First-principles data

## HfZrSi4 (Amm2)
GGA-PBE results
volume per atom: 17 Å³ per atom

## ordered Sn0.25Si0.25Ge0.5 (P3m1, trigonal), (0001) biaxial strain, ε = +1%
PET-MAD-S 1.6 (machine-learned potential) results
volume per atom: 25 Å³ per atom

## ordered Sn0.5Ge0.5Te (R-3m, rhombohedral), (0001) biaxial strain, ε = +1.6%
GGA-PBEsol results
volume per atom: 29 Å³ per atom

## SnMoS3Se (P3m1, trigonal), under an applied pressure of 6 GPa
PBE+D3(BJ) results
volume per atom: 18 Å³ per atom

## ordered Hf0.5Zr0.5Si0.75Ge0.25 (Pm, monoclinic)
SevenNet-l3i5 (machine-learned potential) results
volume per atom: 18 Å³ per atom

## ordered Mg0.5Cd0.25Zn0.25O (P4/mmm, tetragonal), (110) biaxial strain, ε = -1%
GGA-PBE results
volume per atom: 11 Å³ per atom

## La2LuScO6 (Cm, monoclinic)
SevenNet-l3i5 (machine-learned potential) results
volume per atom: 16 Å³ per atom

## GeBiSbTe4 (I-4m2)
MACE-MPA-0 (machine-learned potential) results
volume per atom: 33 Å³ per atom

## MnFe5 (P-3m1, trigonal), (0001) biaxial strain, ε = -0.75%
GGA-PBEsol results
volume per atom: 11 Å³ per atom

## ordered Si1.5Ge0.5C (Imm2, orthorhombic), (001) biaxial strain, ε = -1.5%
GGA-PBEsol results
volume per atom: 13 Å³ per atom

## ordered Ga0.4Al0.6P0.4As0.6 (Cm, monoclinic)
MACE-MPA-0+D3(BJ) (machine-learned potential) results
volume per atom: 22 Å³ per atom

## α-trisilicon tetranitride, -1.2% [0001] uniaxial strain
GGA-PBE results
volume per atom: 11 Å³ per atom
experiment: unstrained Si3N4 (P31c): volume = 10.49 Å³/atom (diffraction)

## Ru2Ni2CuAl5 (P2/m, monoclinic)
PET-OMat-S (machine-learned potential) results
volume per atom: 13 Å³ per atom

## ordered Mg0.125Zn0.875O (C2/m, monoclinic)
GGA-PBEsol results
volume per atom: 10 Å³ per atom

## zirconium oxide (P4_2/nmc, tetragonal), (001) biaxial strain, ε = -1.5%
SevenNet-l3i5 (machine-learned potential) results
volume per atom: 11 Å³ per atom
experiment: unstrained ZrO2 (P42/nmc): volume = 11.16 Å³/atom (diffraction)

## PbCdBr4 (P2/m, monoclinic)
rev-vdW-DF2 results
volume per atom: 32 Å³ per atom

## PtPdSi2 (Pmn2_1, orthorhombic)
revPBE results
volume per atom: 15 Å³ per atom

## MgCo4S6 (R-3, rhombohedral)
PET-OMat-S (machine-learned potential) results
volume per atom: 14 Å³ per atom

## TaN (P-62m)
r2SCAN+rVV10 results
volume per atom: 11 Å³ per atom
experiment: volume = 11.34 Å³/atom (diffraction)

## B2NP (Pmm2, orthorhombic), under an applied pressure of 0.5 GPa
GFN1-xTB (tight binding) results
volume per atom: 12 Å³ per atom

## PtSeS (P-3m1, trigonal)
vdW-DF-C09 results
volume per atom: 19 Å³ per atom

## wurtzite carborundum
GGA-PBEsol results
volume per atom: 10 Å³ per atom
experiment: volume = 10.34 Å³/atom (diffraction)

## ordered In0.5Ga0.5P (Cm, monoclinic), under an applied pressure of 1 GPa
PBE+D3 results
volume per atom: 23 Å³ per atom

## NaCd2 (Fd-3m, cubic)
GGA-PBEsol results
volume per atom: 24 Å³ per atom

## MgCd2S3 (Cmc21)
GGA-PBEsol results
volume per atom: 24 Å³ per atom

## ordered Ca0.5Ba0.5H2 (P-6m2, hexagonal)
DFT-LDA results
volume per atom: 13 Å³ per atom

## ordered Hf0.5Zr0.5O2 (P2_1/m, monoclinic)
GGA-PBE results
volume per atom: 11 Å³ per atom

## HfWO5 (Pmma, orthorhombic), under an applied pressure of 2.5 GPa
WC results
volume per atom: 12 Å³ per atom

## NiCu2 (Fm-3m)
DFT-LDA results
volume per atom: 13 Å³ per atom

## ordered InP0.5As0.5 (P-4m2, tetragonal), (001) biaxial strain, ε = +1.5%
PET-OMAD-S (machine-learned potential) results
volume per atom: 27 Å³ per atom

## KScTi2O6 (Fm-3m, cubic)
MACE-MPA-0 (machine-learned potential) results
volume per atom: 12 Å³ per atom

## ordered Mg0.75Zn0.25S (Cmmm, orthorhombic)
r²SCAN results
volume per atom: 17 Å³ per atom